DFT results

- Pb2HfZrO6 [R3m]: GGA-PBE single-crystal elastic constant C33 182.0 GPa, single-crystal elastic constant C44 44.99 GPa
- NaNbS2 [P6_3/mmc, hexagonal], lattice parameters set to NaNbSe2 values: GGA-PBE single-crystal elastic constant C33 73.79 GPa, single-crystal elastic constant C44 16.92 GPa
- InGaSe3 [R32, rhombohedral]: r2SCAN meta-GGA single-crystal elastic constant C33 110.8 GPa, single-crystal elastic constant C44 13.21 GPa, Poisson's ratio from the Hill-averaged bulk and shear moduli 0.370, v_L (polycrystal) 4.045 km s⁻¹, aggregate shear-wave velocity V_S 1.835 km s⁻¹, Debye temperature from elastic constants 214.6 K
- HgCdSe2 [P3m1]: r2SCAN meta-GGA single-crystal elastic constant C33 80.29 GPa, single-crystal elastic constant C44 11.61 GPa, Poisson's ratio from the Hill-averaged bulk and shear moduli 0.375, v_L (polycrystal) 3.218 km s⁻¹, aggregate shear-wave velocity V_S 1.438 km s⁻¹, Debye temperature from elastic constants 156.7 K
- LaIn2N3 [P-3m1, trigonal]: GGA-PBEsol single-crystal elastic constant C33 262.9 GPa, single-crystal elastic constant C44 62.43 GPa
- Ag2ClBr [R-3m, rhombohedral]: DFT-LDA single-crystal elastic constant C33 71.78 GPa, single-crystal elastic constant C44 16.89 GPa, Poisson's ratio from the Hill-averaged bulk and shear moduli 0.424, v_L (polycrystal) 3.455 km s⁻¹, aggregate shear-wave velocity V_S 1.257 km s⁻¹, Debye temperature from elastic constants 155.4 K
- SnO2 [R32, rhombohedral]: DFT-LDA single-crystal elastic constant C33 92.72 GPa, single-crystal elastic constant C44 12.34 GPa, Poisson's ratio from the Hill-averaged bulk and shear moduli 0.369, v_L (polycrystal) 3.292 km s⁻¹, aggregate shear-wave velocity V_S 1.501 km s⁻¹, Debye temperature from elastic constants 172.6 K; vs measured: SnO2 (P42/mnm): Poisson's ratio 0.291 (polycrystal, 293 K), longitudinal speed of sound 7.05 km/s; SnO2 (cassiterite, P42/mnm): transverse speed of sound 3.4 km/s (mean value for mineral); SnO2 (rutile, P42/mnm): Debye temperature 554.8 K (298 K, from elastic constants, Hill average of measured single-crystal constants)
- Sn3N4 [P31c, trigonal]: GGA-PBE single-crystal elastic constant C33 177.3 GPa, single-crystal elastic constant C44 42.53 GPa
- NaYSi2O6 [P4/mmm], at 4 GPa: GGA-PBEsol single-crystal elastic constant C33 395.3 GPa, single-crystal elastic constant C44 196.5 GPa
- TiTaCoAl5 [P4/mmm, tetragonal]: GGA-PBE single-crystal elastic constant C33 222.8 GPa, single-crystal elastic constant C44 93.27 GPa, Poisson's ratio from the Hill-averaged bulk and shear moduli 0.247, v_L (polycrystal) 6.377 km s⁻¹, aggregate shear-wave velocity V_S 3.698 km s⁻¹, Debye temperature from elastic constants 493.1 K
- LaYGa2O6 [P4/mmm, tetragonal]: GGA-PBEsol single-crystal elastic constant C33 350.4 GPa, single-crystal elastic constant C44 102.2 GPa, Poisson's ratio from the Hill-averaged bulk and shear moduli 0.270, v_L (polycrystal) 7.042 km s⁻¹, aggregate shear-wave velocity V_S 3.952 km s⁻¹, Debye temperature from elastic constants 585.1 K
- Al2InGaO6 [R3]: GGA-PBEsol single-crystal elastic constant C33 333.5 GPa, single-crystal elastic constant C44 91.17 GPa, Poisson's ratio from the Hill-averaged bulk and shear moduli 0.293, v_L (polycrystal) 7.819 km s⁻¹, aggregate shear-wave velocity V_S 4.234 km s⁻¹, Debye temperature from elastic constants 656.8 K
- Cu2InGaO4 [P-3m1, trigonal]: r2SCAN meta-GGA single-crystal elastic constant C33 428.2 GPa, single-crystal elastic constant C44 24.56 GPa, Poisson's ratio from the Hill-averaged bulk and shear moduli 0.359, v_L (polycrystal) 5.850 km s⁻¹, aggregate shear-wave velocity V_S 2.743 km s⁻¹, Debye temperature from elastic constants 397.8 K
- Hf2ZrSe3Te3 [P3m1, trigonal]: PBE+D3(BJ) single-crystal elastic constant C33 48.64 GPa, single-crystal elastic constant C44 16.53 GPa
- C4Si [R-3m, rhombohedral]: GGA-PBEsol single-crystal elastic constant C33 830.2 GPa, single-crystal elastic constant C44 245.6 GPa, Poisson's ratio from the Hill-averaged bulk and shear moduli 0.153, Vickers hardness predicted by an empirical model 40.96 GPa, v_L (polycrystal) 14.04 km s⁻¹, aggregate shear-wave velocity V_S 8.985 km s⁻¹
- ZnO: DFT-LDA single-crystal elastic constant C33 238.8 GPa, single-crystal elastic constant C44 36.61 GPa; vs measured: C33 213.8 GPa (wurtzite), C44 42.3 GPa (single crystal)